Compound, Space group, System, Method, Remark, Result, measured
MgAl₂Te₄, I422, -, WC, -, electronic density of states near the Fermi level (within about 0.2 eV) 0.083 states/eV per atom, -
CuAl2-type FeGe₂, -, external pressure of 9 GPa, HSE06, -, electronic density of states near the Fermi level (within about 0.2 eV) 0.212 states/eV per atom; degree of spin polarisation around E_F 46.79 %; largest local magnetic moment (spin contribution) 2.472 μB, "FeGe2 (I4/mcm) at ambient pressure: ordered moment = 1 μB (for Fe, 4.2 K, approximate)"
MnIrRhSn, Pmmm, in the unit cell of MnCoIrSn, MS-B86bl, doubtful: it relaxed to a cell whose proportions differ from the given one's by over 8%, electronic density of states near the Fermi level (within about 0.2 eV) 0.373 states/eV per atom; average Fermi velocity 3.795 10⁵ m/s; degree of spin polarisation around E_F 28.20 %; largest local magnetic moment (spin contribution) 3.883 μB, -
Ag₄SnSb, P4/mmm, +0.5% biaxial strain parallel to (110), LDA, -, electronic density of states near the Fermi level (within about 0.2 eV) 0.317 states/eV per atom; E_strained − E_unstrained 0.516 meV per atom; mean biaxial stress (tension positive) 0.803 GPa, -
BaPtTlSn₂, Imm2, -, PBEsol, -, electronic density of states near the Fermi level (within about 0.2 eV) 0.430 states/eV per atom; isotropic shear modulus μ (Hill approximation) 23.00 GPa; E_Hill 61.53 GPa; ν (Hill average) 0.338; longitudinal sound velocity v_l (polycrystalline) 3.139 km/s; transverse sound velocity v_t of the polycrystalline aggregate 1.554 km/s, -
HfPdCu₄, F4̄3m, -, PBEsol, -, electronic density of states near the Fermi level (within about 0.2 eV) 0.458 states/eV per atom; isotropic shear modulus μ (Hill approximation) 71.27 GPa; E_Hill 188.9 GPa; c11 278.8 GPa; c12 130.8 GPa; c44 69.50 GPa, -
C54-TiSi₂, -, uniaxially strained by +2.4% along [001], r²SCAN, -, "electronic density of states near the Fermi level (within about 0.2 eV) 0.363 states/eV per atom; orientationally averaged unscreened plasma frequency 5.268 eV; ρ × λ (directional average) 11.89 10⁻¹⁶ Ω m²; uniaxial stress (+ tensile, − compressive) 8.938 GPa", unstrained TiSi2 (Fddd): plasma energy = 4.2 eV (Drude fit to optical constants)
PtLiZn, I4mm, in the unit cell of PtAuZn, r²SCAN, -, electronic density of states near the Fermi level (within about 0.2 eV) 0.252 states/eV per atom; average Fermi velocity 8.915 10⁵ m/s; orientationally averaged unscreened plasma frequency 6.066 eV; basal-plane Drude plasma energy ħω_p 6.423 eV; Drude plasma energy ħω_p along the c axis 5.279 eV; ρ × λ (directional average) 12.66 10⁻¹⁶ Ω m², -
MgYAu₄, F4̄3m, -, HSE06, -, electronic density of states near the Fermi level (within about 0.2 eV) 0.491 states/eV per atom, -
ZrPd₂In, P6₃/mmc, -, r2SCAN+rVV10, -, electronic density of states near the Fermi level (within about 0.2 eV) 0.582 states/eV per atom, -
La₂TiNbGe₂, P4̄m2, +1% biaxial strain parallel to (001), HSE06, -, electronic density of states near the Fermi level (within about 0.2 eV) 0.565 states/eV per atom; E_strained − E_unstrained 2.480 meV per atom; mean biaxial stress (tension positive) 1.609 GPa, -
MgPd₂Al, Fm3̄m, -, WC, -, electronic density of states near the Fermi level (within about 0.2 eV) 0.369 states/eV per atom, -
PtCuZn, I4mm, -, r²SCAN, -, electronic density of states near the Fermi level (within about 0.2 eV) 0.240 states/eV per atom; average Fermi velocity 9.286 10⁵ m/s; orientationally averaged unscreened plasma frequency 6.793 eV; basal-plane Drude plasma energy ħω_p 6.466 eV; Drude plasma energy ħω_p along the c axis 7.403 eV; ρ × λ (directional average) 10.91 10⁻¹⁶ Ω m², -
LaPtIn₃, I4mm, -, r²SCAN, -, electronic density of states near the Fermi level (within about 0.2 eV) 0.463 states/eV per atom; orientationally averaged unscreened plasma frequency 4.743 eV; basal-plane Drude plasma energy ħω_p 4.906 eV; Drude plasma energy ħω_p along the c axis 4.398 eV; ρ × λ (directional average) 15.30 10⁻¹⁶ Ω m²; basal-plane ρλ 14.15 10⁻¹⁶ Ω m², -
Sn₂PtTe₆, P3̄m1, -, rev-vdW-DF2, doubtful, electronic density of states near the Fermi level (within about 0.2 eV) 0.572 states/eV per atom, -
La2GaAl2Ge, P-6m2, +0.5% biaxial strain in the (0001) plane, r²SCAN, -, electronic density of states near the Fermi level (within about 0.2 eV) 0.403 states/eV per atom; E_strained − E_unstrained 0.623 meV per atom; mean biaxial stress (tension positive) 0.876 GPa, -